According to HSE06, Ba2Cd2As2O [I4/mmm] (on the lattice of Ba2Mg2As2O) (remark: without LO-TO splitting) has a highest Γ-point phonon frequency of 449 cm⁻¹. According to PBEsol, monoclinic Ge5Si3 [Cm] (remark: without LO-TO splitting) has a highest Γ-point phonon frequency of 401 cm⁻¹. At the PET-OMAD-S (machine-learned potential) level, trigonal AgInS2 [P3m1] (remark: without LO-TO splitting) shows a highest Γ-point phonon frequency of 337 cm⁻¹. At the GAM level, TiIr [Cmmm] (-1.5% biaxial strain in the (001) plane) (remark: without LO-TO splitting) shows a highest Γ-point phonon frequency of 326 cm⁻¹. At the r2SCAN level, tetragonal Hf2Ge [I4/mcm] (-1% uniaxial strain along [110]) (remark: without LO-TO splitting) shows a highest Γ-point phonon frequency of 251 cm⁻¹. According to MACE-MPA-0 (machine-learned potential), Sr2Sb2O7 [Imma] (remark: without LO-TO splitting) has a highest Γ-point phonon frequency of 738 cm⁻¹. At the r2SCAN level, rhombohedral In3Al2P2Sb3 [R3m] (-1.5% biaxial strain in the (0001) plane) (remark: without LO-TO splitting) shows a highest Γ-point phonon frequency of 425 cm⁻¹. According to optB88-vdW, tetragonal VPt [P4/mmm] (+2% uniaxial strain along [001]) (remark: without LO-TO splitting) has a highest Γ-point phonon frequency of 211 cm⁻¹. At the PBEsol level, Au5Sn [R32] (at 15 GPa) (remark: without LO-TO splitting) shows a highest Γ-point phonon frequency of 177 cm⁻¹. According to HISS, T′-phase La2CuO4 (-1.5% biaxial strain in the (100) plane) (remark: without LO-TO splitting) has a highest Γ-point phonon frequency of 530 cm⁻¹. Measurements on unstrained La2CuO4 (Cmce) find a highest zone-centre phonon of 684 cm⁻¹ (10 K, infrared reflectance with Kramers-Kronig analysis). At the BLYP level, AgCu [P63/mmc] (remark: without LO-TO splitting) shows a highest Γ-point phonon frequency of 228 cm⁻¹. At the PBEsol level, tetragonal VNi6Bi [P4/mmm] (-3% biaxial strain in the (001) plane, other dimensions held) (remark: without LO-TO splitting) shows a highest Γ-point phonon frequency of 317 cm⁻¹. According to r2SCAN, trigonal SnGeSi [P3m1] (remark: without LO-TO splitting) has a highest Γ-point phonon frequency of 455 cm⁻¹. According to Stillinger-Weber (force field), Cd6Se2TeS3 [P1] (remark: without LO-TO splitting) has a highest Γ-point phonon frequency of 361 cm⁻¹. At the r2SCAN level, tetragonal AgAlSnTe4 [I-4] (remark: without LO-TO splitting) shows a highest Γ-point phonon frequency of 311 cm⁻¹. According to PBEsol, Cs2KInBr4 [P2/m] (at 4.5 GPa) (remark: without LO-TO splitting) has a highest Γ-point phonon frequency of 171 cm⁻¹.